DFT results

| Formula | Space group | System | measured | Method | Remark | Result |
|---|---|---|---|---|---|---|
| ZrV2Mo3 | Cmmm, No. 65 | with the lattice vectors of TiV2Mo3 | - | PBEsol | - | DOS near E_F (about ±0.2 eV) 0.929 states/eV per atom; intraband plasma frequency ω_p (isotropic average) 7.447 eV; (ρλ)_avg over directions 5.662 10⁻¹⁶ Ω m² |
| Ag3Tl2BiO6 | C2/m, No. 12 | - | - | PBEsol | - | electron band mass 1.01 m_e |
| InPS3 | Cmc2_1, No. 36 | - | - | HSE06+D3(BJ) | - | calculated E_g (direct) 1.561 eV; hole eff. mass (directional harmonic avg.) 0.554 m_e |
| ZrWS4 | P2/m, No. 10 | - | - | r2SCAN+D3(BJ) | - | lowest q = 0 optical phonon frequency ν_opt (minus sign if imaginary) 86.08 1/cm |
| Hf2MnPd | Fm-3m | - | - | PBEsol | - | volume 16 Å3/atom |
| ZnAu2GeS2Se2 | C2, No. 5 | - | - | PBEsol | doubtful: the gap is so narrow that the bands may be inverted | hole eff. mass (directional harmonic avg.) 0.159 m_e |
| KNaCd2Bi2 | P4mm, No. 99 | with the lattice vectors of KNaMg2Bi2 | - | LDA (VWN) | - | DOS near E_F (about ±0.2 eV) 0.122 states/eV per atom |
| Ti3Cu2 | I4/mmm | at 8 GPa | - | PBEsol | without LO-TO splitting | highest phonon wavenumber at q = 0 (without LO–TO splitting) 325 1/cm |
| CdZn3Te4 | P-4m2 | -1.6% biaxial strain in the (001) plane | - | r2SCAN | without LO-TO splitting | highest phonon wavenumber at q = 0 (without LO–TO splitting) 197 1/cm |
| rocksalt potassium fluoride | - | (111)-plane biaxial strain: +1.6% | unstrained KF (Fm-3m): volume = 19.11 Å³/atom (diffraction) | r2SCAN | - | volume 19 Å3/atom |
| Zn4SSe2Te | R3m, No. 160 | - | - | r2SCAN | - | lowest q = 0 optical phonon frequency ν_opt (minus sign if imaginary) 40.19 1/cm |
| TiVMo2O6 | R3, No. 146 | (0001)-plane biaxial strain: +2.4% | - | GAM | - | DOS near E_F (about ±0.2 eV) 0.473 states/eV per atom; spin polarization near E_F 72.17 %; largest atomic spin magnetic moment 1.668 μB |
| ordered Cd0.8Hg0.2O | I4/m, No. 87 | - | - | r2SCAN | - | E_form -1.0 eV per atom |
| SnSi6C | Pm, No. 6 | (100)-plane biaxial strain: -0.75% | - | r2SCAN+rVV10 | - | volume 18 Å3/atom |
| HfCuZn | Immm, No. 71 | - | - | vdW-DF2 | - | DOS near E_F (about ±0.2 eV) 0.782 states/eV per atom |
| MoIr | P4/mmm, No. 123 | - | - | optB88-vdW | without LO-TO splitting | highest phonon wavenumber at q = 0 (without LO–TO splitting) 162 1/cm |
| VRh3 | Pm-3m, No. 221 | - | - | WC | - | DOS near E_F (about ±0.4 eV) 0.745 states/eV per atom |
| Cs2SeF2Br2Cl2 | Fmmm, No. 69 | - | - | r2SCAN+D3(BJ)-ATM | - | electron band mass 0.66 m_e |
| CsNa2YCl6 | R3, No. 146 | - | - | r2SCAN | - | Voigt–Reuss–Hill shear modulus 7.12 GPa; aggregate Young's modulus Y (VRH) 18.73 GPa; C11 27.31 GPa; C12 13.12 GPa; C13 11.07 GPa |
| NiGe | Pm-3m | - | NiGe (Pnma): volume = 13.40 Å³/atom (diffraction) | PET-OMat-S (machine-learned potential) | - | volume 13 Å3/atom |
| Sc2MoGa3 | R-3m | - | - | r2SCAN | - | crystallographic density D_x 6.243 g/cm3; nearest-neighbor distance averaged over all atoms 2.773 Å; length of lattice vector a 5.308 Å; lattice constant c 12.92 Å; average bond length from Ga to its 6 closest atoms 2.650 Å |
| Rb2K3NaO2Te | Pmm2, No. 25 | - | - | PBEsol | doubtful | static dielectric constant κ 8 |
| Au2Al2S2TeSe | P1, No. 1 | - | - | r2SCAN | - | hole eff. mass (directional harmonic avg.) 0.516 m_e |
| IrRh4Al5 | P4/m, No. 83 | - | - | r2SCAN | - | E_form -1.1 eV per atom |
| LiLaS2 | R3m | - | - | r2SCAN | doubtful | electron band mass 1.11 m_e |
| Nb3B4 | Immm, No. 71 | (100)-plane biaxial strain: -2.4%, cell clamped out of plane | - | MACE-MPA-0 (machine-learned potential) | without LO-TO splitting | highest phonon wavenumber at q = 0 (without LO–TO splitting) 816 1/cm |
| SrPdH2 | R-3m | - | - | r2SCAN | - | volume 17 Å3/atom |
| ZnGe2O5 | C2/c, No. 15 | - | - | PBEsol | - | static dielectric constant κ 11 |
| BaCaCu2Ag2 | P-3m1, No. 164 | - | - | WC | - | DOS near E_F (about ±0.2 eV) 0.371 states/eV per atom |
| FeTaF6 | Fm-3m, No. 225 | under uniaxial strain of -2% in the [001] direction | - | CHGNet 0.3.0 (machine-learned potential) | - | lowest q = 0 optical phonon frequency ν_opt (minus sign if imaginary) -64.68 1/cm |
| CoV | Pm-3m | - | - | HSE06 | - | net spin moment 1.0 μB/atom |
| TaCo2P2 | P-3m1, No. 164 | - | - | PBEsol+DMFT | - | largest persistent d-electron local moment in the paramagnet 0.105 μB; largest instantaneous d-shell magnetic moment 1.353 μB; quasi-particle mass in units of the bare band mass 1.202 |